First-principles data

We ran DD-RSH-CAM on NiO2 (R-3m) and found that its calculated band-gap energy is 3.2 eV.

When HgZnSSe (#186) is calculated with DFT (PBEsol) (remark: without LO-TO splitting), the highest-frequency Γ mode without LO–TO splitting is 320 cm⁻¹.

As measured, Al2Cu (I4/mcm) has a volume of 14.96 Å³/atom (diffraction). When Al₂Cu (#12) is calculated with DFT (PBEsol), the volume is 14 Å³ per atom.

We ran hybrid DFT (HSE06) on SiGe (#164) (+1.5% equibiaxial strain in (0001)) and found that its unit-cell parameter a is 3.966 Å, its c is 6.429 Å, its ρ is 3.821 g/cc, its ⟨dNN⟩ is 2.412 Å, its minimum first-shell distance around Ge is 2.418 Å and its longest Ge–neighbour distance in the first coordination sphere is 2.444 Å.

We ran DFT (PBEsol) on LiO (#12) (at 6 GPa) and found that its longest Li–neighbour distance in the first coordination sphere is 1.987 Å and its relative change in volume ΔV/V0 is -7.056 %.

We ran PET-OMAD-S (machine-learned potential) on CuSnBi (F-43m) (at 3 GPa) and found that its volume is 23 Å³ per atom.

When Sn₃Si₃Ge₂ (#8) is calculated with PET-MAD-S 1.6 (machine-learned potential), the shear modulus (VRH average) is 33.10 GPa, the E_Hill is 83.93 GPa, the highest Gamma-point phonon wavenumber of the calculated cell is 358.3 cm⁻¹, the Si₃Ge–Sn₃Ge mixing energy (C2/m endmembers as reference) is 97.83 meV atom⁻¹, the Poisson's ratio νH in the Hill approximation is 0.268 and the empirical-model Hv is 4.998 GPa.

When Ba₂CaB₂S₆ (#12) is calculated with DFT (PBEsol), the B0 is 43 GPa.

When Y₂TiNbSi₂ (#115) is calculated with DFT (r2SCAN), the volume is 21 Å³ per atom.

When Li₄CdN₂ (#166) is calculated with hybrid DFT (HSE06), the calculated direct band gap is 2.499 eV.

Measurements on unstrained InTe (I4/mcm) find a band gap of 0.22 eV (polycrystal, optical absorption). We ran PBE0 on InTe (#166) (-1.6% equibiaxial strain in (0001)) and found that its calculated direct band gap is 1.806 eV.

We ran DFT-LDA on InAlS₃ (#161) and found that its enthalpy of formation is -0.9 eV atom⁻¹.